First-principles data

- SnCs2Cl4Br2 (I4/mmm): PBEsol single-crystal elastic constant C33 15.68 GPa, single-crystal elastic constant C44 7.43 GPa, polycrystalline Poisson's ratio ν (Hill average) 0.263, aggregate compressional wave velocity VP 2.202 km s⁻¹, shear sound speed (polycrystalline) 1.249 km s⁻¹, Debye temperature (elastic) 129.8 K
- Cu2Y2Zn2As3P (Cm), biaxial ε∥ = +2%, (001) plane: PBEsol computed E_gap 0.0 eV
- InRhV (P4/nmm): r2SCAN+D3(BJ)-ATM (remark: doubtful) N(E) within ~0.4 eV of EF 0.704 states/eV per atom
- Sn4Cu2Ag (R-3m): SevenNet-0 (machine-learned potential) single-crystal elastic constant C44 17.24 GPa, polycrystalline Poisson's ratio ν (Hill average) 0.405, aggregate compressional wave velocity VP 3.245 km s⁻¹, shear sound speed (polycrystalline) 1.294 km s⁻¹, Debye temperature (elastic) 155.8 K
- BiAuNaRb (Ama2): r2SCAN+D4 (remark: doubtful) εs 17
- CdHg3Se2STe (Cm): vdW-DF3-opt1 ΔH_mix relative to CdHg3Se3Te (R3m) and CdHg3S3Te (R3m) 1.810 meV/atom
- KTlS3 (Cmc21): r2SCAN+D4+SOC electron effective mass 0.33 m0
- Rb2InSbTe4 (P2/m), on the lattice of Rb2YSbTe4: PBEsol (remark: doubtful) one-third of the trace of the high-frequency dielectric tensor 11.10, directionally averaged long-wavelength refractive index 3.332
- Mg3InGaO6 (R3m): r2SCAN εs 8
- AlMoNbTa (P4mm): r2SCAN phonon resistivity ρph perpendicular to c at room temperature 24.26 uOhm cm, c-axis electron-phonon resistivity at room temperature 50.53 uOhm cm, EPC constant λ 0.374, electron mean free path (EMFP) at room temperature 5.471 nm
- PtNa2Br6 (R-3): r2SCAN+D3(BJ) highest phonon frequency at q = 0 for the cell used in the calculation 231.3 cm-1
- VZrHfN3 (P-6m2): r2SCAN (remark: doubtful) ρ(300 K) 118 uOhm cm
- LiSi2Sb3 (Imm2): r2SCAN (remark: without LO-TO splitting) highest optical phonon frequency at Γ 387 cm-1
- Al4PAs3 (Pmm2), on the lattice of Ga4PAs3: r2SCAN0 computed E_gap 2.8 eV
- CuMgBa2 (R3m): M06-SX computed E_gap 0.0 eV
- rock-salt CaTe (Fm-3m), at 1.5 GPa: QSGW computed smallest direct gap 4.484 eV
- Zn4S2SeTe (C2/m): PBEsol volume 18 Å^3/atom
- BBr3 (P63/m), at 1 GPa: HSE06+D3 lowest zone-center optical phonon frequency (negative if imaginary) 29.96 cm-1
- BiSI (P3m1): rev-vdW-DF2 volume 33 Å^3/atom; vs measured: BiSI (Pnma): volume = 29.62 Å³/atom (diffraction)
- BaCoIrO6 (P312): r2SCAN highest phonon frequency at q = 0 for the cell used in the calculation 731.6 cm-1, ΔH_mix relative to BaIr2O6 (P-31m) and BaCo2O6 (P-31m) -57.73 meV/atom
- A15 PdTi3: PBEsol volume 16 Å^3/atom
- LiNaCs2Se2 (P-4m2): TASK electron effective mass 0.64 m0
- Sc2S3 (R-3c), -0.8% biaxial strain in the (11-20) plane: MACE-MPA-0 (machine-learned potential) strain energy 1.047 meV/atom, average in-plane stress (σxx + σyy)/2 (tensile > 0) -0.994 GPa
- Cd2YSbO6 (R3), on the lattice of Cd2YBiO6: r2SCAN average distance from each atom to its closest neighbor 2.096 Å, average nearest-neighbor distance at the 6-coordinate Sb site 2.025 Å
- AlGa2InN2P2 (Pm): PET-MAD-S 1.6 (machine-learned potential) lowest zone-center optical phonon frequency (negative if imaginary) 82.56 cm-1
- Zr2CSb (P63/mmc): SevenNet-l3i5 (machine-learned potential) incompressibility 137 GPa
- NbO (Pm-3m), uniaxial [111] strain of +1%, laterally clamped: N12 (remark: without LO-TO splitting) highest optical phonon frequency at Γ 539 cm-1
- η-Mn3N2 (I4/mmm), +3% biaxial strain in the (001) plane: PBEsol+DMFT largest long-lived d-shell local moment in the paramagnetic state 4.371 Bohr magnetons, highest instantaneous on-site magnetic moment of the d electrons 4.451 Bohr magnetons
- Ru2WNbTa2 (Cmmm), pressurized to 10 GPa: r2SCAN lattice parameter a 4.415 Å, lattice constant b 13.39 Å, c-axis lattice parameter 3.148 Å, crystal density 15.01 g/cm³, average distance from each atom to its closest neighbor 2.709 Å, shortest bond length from Ta to its first coordination sphere 2.708 Å
- PbHgF6 (R-3): r2SCAN (remark: doubtful: two programs disagree under PBEsol) volume 16 Å^3/atom
- Zr3MgN (Pmmm), biaxial ε∥ = -1.2%, (100) plane: PET-OMAD-S (machine-learned potential) strain energy 3.414 meV/atom, average in-plane stress (σxx + σyy)/2 (tensile > 0) -2.485 GPa
- Ag4Au3 (Immm), +2.4% [010] uniaxial strain: SOGGA N(E) within ~0.2 eV of EF 0.241 states/eV per atom, strain energy 2.084 meV/atom, uniaxial normal stress (compression negative) 1.705 GPa